DFT results

Calculations on NaFeAs(1 0 0) surface (#129) (7.7 Å thick) with r2SCAN (remark: doubtful) yield a density of states within about 0.2 eV of the Fermi level of 1.089 states/eV per atom.
Calculations on D019 Fe3Sn (P63/mmc) with LAK yield a density of states within about 0.4 eV of the Fermi level of 0.491 states/eV per atom, a spin polarisation near the Fermi level of -34.92 % and a largest spin moment on one atom of 2.849 μB. In the lab, Fe3Sn (P63/mmc) shows an ordered moment of 2.27 μB (D0_19, for Fe, 77 K).
Calculations on an isolated sheet of BiSbTe3 (#10) (1 ML) with PBE+D3 yield an ionization energy of 4.97 eV.
Calculations on a neutral sulfur-on-molybdenum antisite defect (SMo) in a sheet of MoW2S6 (pure-element reservoirs, 36-atom supercell) with rSCAN (remark: doubtful: it includes the strain energy of another functional's geometry) yield a formation energy of 6.55 eV.
With r2SCAN, we obtain for ordered Si0.5Ge0.5 (#166) (remark: doubtful: it includes the strain energy of another functional's geometry) a formation energy of 0.02 eV per atom.
With PBEsol, we obtain for a substitutional nitrogen impurity at the oxygen site (NO) (site 3 of 3) in BaSrTi2O6 (#38) (16.7% N doping) a lattice constant a of 7.963 Å, a lattice constant b of 5.596 Å, a lattice constant c of 5.597 Å, a mean distance from the doped site to its 2 nearest neighbours of 1.948 Å and a change in volume per atom of 1.239 %.
With PET-OMat-S (machine-learned potential), we obtain for a (1 1 0)-oriented surface of tetrataenite (NiFe) (7.1 Å thick) a surface energy of 2.49 J/m².
Calculations on ThCo2As2(1 0 0) surface (#129) (6.2 Å thick) with PBEsol yield a work function of 3.98 eV.
Calculations on the (001) surface of rock-salt ScP (Fm-3m) (10.6 Å film) with PBEsol yield a density of states within about 0.2 eV of the Fermi level of 0.142 states/eV per atom.
With r²SCAN+D3(BJ), we obtain for a substitutional phosphorus impurity at the selenium site (PSe) (site 5 of 5) in ordered MoS0.75Se1.25 (#156) (6.67% P doping) a lattice constant a of 3.255 Å, a lattice constant c of 25.11 Å, a mean distance from the doped site to its 3 nearest neighbours of 2.418 Å and a change in volume per atom of -1.261 %.
Calculations on the (110) surface of MoGeSi (I4mm) (11.5 Å film) with r2SCAN yield a work function of 4.14 eV.
With r2SCAN, we obtain for the (100) surface of YRh2Ge2 (I4/mmm) (4.1 Å film) a density of states within about 0.2 eV of the Fermi level of 0.718 states/eV per atom.
With HSE06@PBE, we obtain for an isolated sheet of InSe (#160) (3L) a calculated band gap of 1.38 eV. In the lab, InSe (gamma, layered, R3m) shows an optical gap of 1.9 eV (few layers, 2 layers, photoluminescence).
With PBE, we obtain for ordered Ge0.5Sn0.5O2(0 1 0) surface (#65) (6.6 Å thick) an ionization energy of 7.66 eV.
With r²SCAN+D3(BJ), we obtain for the (001) surface of rock-salt CsCl (Fm-3m) (6.9 Å film) a surface energy of 0.15 J/m².
Calculations on Rb2AgInBr6 (#225) with PBEsol yield a volume of 32.0 Å³ per atom.
With PBEsol, we obtain for BaSrCa2Ti4O12 (#139) (remark: doubtful) a hole mass (harmonic mean over directions) of 1.135 m_e.
Calculations on SrPdPt4 (#187) with r²SCAN+rVV10 yield a calculated band gap of 0.00 eV.
With PET-MAD-S 1.6 (machine-learned potential), we obtain for ordered Ta0.5Nb0.5P (#44) a bulk modulus of 170 GPa.
With PBE, we obtain for the (11-20) surface of CaZn2Sb2 (P-3m1) (4.4 Å film) (remark: doubtful: it includes the strain energy of another functional's geometry) a surface energy of 0.36 J/m².
Calculations on a neutral missing niobium atom (VNb) in ScNbSi4 (#139) (24 atoms/cell) with PBEsol yield a mean outward shift of the defect site's first shell of neighbours of -0.031 Å and a largest shift of a host atom of 0.034 Å.
With PBEsol, we obtain for a substitutional cadmium impurity at the magnesium site (CdMg) in MgNiH2 (#123) (+1% biaxial strain in the (001) plane (indexed on the ordered cell), 1 in 8) a lattice constant a of 3.285 Å, a lattice constant c of 3.185 Å, a mean distance from the doped site to its 8 nearest neighbours of 2.499 Å and a change in volume per atom of 1.961 %.
With PBE, we obtain for TiVCo2Si2 (#31) a formation energy of -0.70 eV per atom.
Calculations on a neutral H interstitial in Ti (P6/mmm) (36-atom cell, from the pure elements) with PET-OMat-S (machine-learned potential) yield a formation energy of -0.51 eV.